Simulation summary

Formula & Space group & System & Functional & Remark & Result & measured \\
\hline
Ti$_3$Ag & Pm$\bar{3}$n & - & r²SCAN & doubtful: the average over energy may be far from the value at the Fermi level itself, and can even change the other way & electronic density of states near the Fermi level (within about 0.2 eV) 1.106 states/eV per atom & - \\
Ag$_2$In & P6$_3$/mmc & - & r²SCAN & - & electronic density of states near the Fermi level (within about 0.2 eV) 0.232 states/eV per atom & - \\
ordered Cd$_{0.5}$Hg$_{0.5}$Te & P3m1 & biaxially strained by +1.5% in the (0001) plane, cell otherwise fixed & LDA & without LO-TO splitting & ω$_{max}$(Γ) 143 cm⁻¹ & - \\
IrPtGe2 & Pmn21 & +1.6% biaxial strain in the (001) plane & r²SCAN & - & volume 16 Å³ per atom & - \\
TiWO5 & Pm & at 7.5 GPa & HSE06 & - & calculated VBM–CBM gap 2.3 eV & - \\
Sr$_2$HfSnO$_6$ & P4/mmm & - & PBEsol & - & average electron effective mass 0.32 m_e & - \\
NiFe & Pm$\bar{3}$m & - & PBEsol & - & magnetic moment 1.7 μB/atom & NiFe (alloy, Fm-3m): saturation moment per atom 1.64 μB (magnetic induction) \\
ordered Ge$_{0.25}$Si$_{0.75}$ & Cmcm & under uniaxial strain of +4.5% in the [001] direction & r²SCAN & - & calculated lowest direct bandgap 0.308 eV & - \\
InAuO & Cmme & biaxially strained by -3% in the (100) plane, cell otherwise fixed & PBEsol & - & mean distance to the closest neighbouring atom 2.087 Å; d$_{min}$(Au–first shell) 2.007 Å; longest Au bond length in the first coordination shell 2.007 Å & - \\
Ag6SiCrO8 & R3 & on the lattice of Ag6SiMoO8 & PBEsol+U & doubtful: it relaxed to a cell whose proportions differ from the given one's by over 8% & hole conductivity effective mass (directional harmonic mean) 2.257 m_e & - \\
Co2AgCu & P2/m & +1.5% biaxial strain in the (001) plane & PBEsol & - & magnetic moment 0.8 μB/atom & - \\
In$_2$Ga & Cmcm & - & PBEsol & - & density 7.191 g cm⁻³; mean distance to the closest neighbouring atom 3.059 Å; unit-cell edge length a 4.762 Å; b lattice parameter 13.77 Å; cell parameter along the c axis 4.216 Å & - \\
BiSbSeTe2 & R3m & - & PBE+D3(BJ) & without LO-TO splitting & ω$_{max}$(Γ) 170 cm⁻¹ & - \\
tungsten tetraboride & Immm & (001) biaxial strain, ε = -0.75% & PBEsol & - & unit-cell edge length a 2.935 Å; b lattice parameter 4.915 Å; cell parameter along the c axis 5.782 Å; density 9.041 g cm⁻³; mean distance to the closest neighbouring atom 1.872 Å; d$_{min}$(B–first shell) 1.790 Å & unstrained WB4 (P63/mmc): density 10.158 g/cm³ \\
AlB$_3$N$_4$ & P$\bar{6}$m2 & - & LDA+SOC & - & calculated VBM–CBM gap 2.3 eV & - \\
Ni$_5$BiAs & Fd$\bar{3}$m & - & PBE & - & volume 14 Å³ per atom & - \\